{"compound": "LaBiCu2S4", "space_group": "Pm", "method": "r2SCAN", "remark": "without LO-TO splitting", "ω_max(Γ) [1/cm]": 319}
{"compound": "BN9", "space_group": "R3", "method": "r²SCAN+D4", "remark": "without LO-TO splitting", "ω_max(Γ) [1/cm]": 2255}
{"compound": "KNO3", "space_group": "P63mc", "method": "r2SCAN", "remark": "without LO-TO splitting", "ω_max(Γ) [1/cm]": 1410}
{"compound": "CaPb3Br8", "space_group": "R-3m", "method": "r²SCAN+rVV10", "remark": "without LO-TO splitting", "ω_max(Γ) [1/cm]": 226}
{"compound": "M-fergusonite SmNbO4", "method": "r2SCAN", "remark": "without LO-TO splitting", "ω_max(Γ) [1/cm]": 811, "experiment": "highest zone-centre phonon = 808.7 cm⁻¹ (polycrystal, Raman)"}
{"compound": "Cs2Li2HfTe4", "space_group": "C2/m", "method": "r2SCAN", "remark": "without LO-TO splitting", "ω_max(Γ) [1/cm]": 359}
{"compound": "NaAlSe2", "space_group": "I4/mcm", "method": "r²SCAN+rVV10", "remark": "without LO-TO splitting", "ω_max(Γ) [1/cm]": 413}
{"compound": "CsV3O6(SeO3)2", "space_group": "P63", "method": "r2SCAN", "remark": "without LO-TO splitting", "ω_max(Γ) [1/cm]": 974}
{"compound": "Rb3LuGe3O9", "space_group": "C2", "method": "r2SCAN", "remark": "without LO-TO splitting", "ω_max(Γ) [1/cm]": 875}
{"compound": "KPt2S3", "space_group": "R-3m", "method": "r2SCAN", "remark": "without LO-TO splitting", "ω_max(Γ) [1/cm]": 353}
{"compound": "SrCaICl3", "space_group": "P21", "method": "r²SCAN+rVV10", "remark": "without LO-TO splitting", "ω_max(Γ) [1/cm]": 240}
{"compound": "AcOBr", "space_group": "P4/nmm", "method": "PBEsol", "remark": "without LO-TO splitting", "ω_max(Γ) [1/cm]": 425}
{"compound": "MgNbC2O5", "space_group": "P-1", "method": "r²SCAN+rVV10", "remark": "without LO-TO splitting", "ω_max(Γ) [1/cm]": 1839}
{"compound": "TlAcSe2", "space_group": "I41/amd", "method": "r2SCAN", "remark": "without LO-TO splitting", "ω_max(Γ) [1/cm]": 131}
{"compound": "La2ZnO4", "space_group": "Cmce", "method": "r2SCAN", "remark": "without LO-TO splitting", "ω_max(Γ) [1/cm]": 672}
{"compound": "Rb3TbF6", "space_group": "P21/c", "method": "r2SCAN", "remark": "without LO-TO splitting", "ω_max(Γ) [1/cm]": 467}
{"compound": "Cu3PS4", "space_group": "I-42m", "method": "r2SCAN", "remark": "without LO-TO splitting", "ω_max(Γ) [1/cm]": 464, "experiment": "Cu3PS4 (Pmn21): highest zone-centre phonon = 539 cm⁻¹ (298 K, A' mode, IR and Raman)"}
{"compound": "KBSe2", "space_group": "Fddd", "method": "r²SCAN+rVV10", "remark": "without LO-TO splitting", "ω_max(Γ) [1/cm]": 701}
{"compound": "NaLiBr2", "space_group": "Pmc21", "method": "r2SCAN", "remark": "without LO-TO splitting", "ω_max(Γ) [1/cm]": 330}
{"compound": "RuSbS", "space_group": "P21/c", "method": "r2SCAN", "remark": "without LO-TO splitting", "ω_max(Γ) [1/cm]": 409}
{"compound": "K2P2O5F2", "space_group": "C2/c", "method": "r²SCAN+rVV10", "remark": "without LO-TO splitting", "ω_max(Γ) [1/cm]": 1287}
{"compound": "Cs3PO4", "space_group": "Pmmn", "method": "r2SCAN", "remark": "without LO-TO splitting", "ω_max(Γ) [1/cm]": 1022}
{"compound": "Li3AlF6", "space_group": "R-3", "method": "r2SCAN", "remark": "without LO-TO splitting", "ω_max(Γ) [1/cm]": 597}
{"compound": "Zr5Ti9S28", "space_group": "P2/m", "method": "r²SCAN+rVV10", "remark": "without LO-TO splitting", "ω_max(Γ) [1/cm]": 374}